monoclinic ZrO2 (space group #14) (+2% strain applied along the [001] axis) was studied in DFT-LDA, where its volume equals 12 Å³ per atom. As measured, unstrained ZrO2 (P21/c) has a volume of 11.72 Å³/atom (diffraction). Within DFT-LDA, In2PAs (space group #156) (remark: doubtful: it includes the strain energy of another functional's geometry) is found to have a formation energy of -0.2 eV per atom.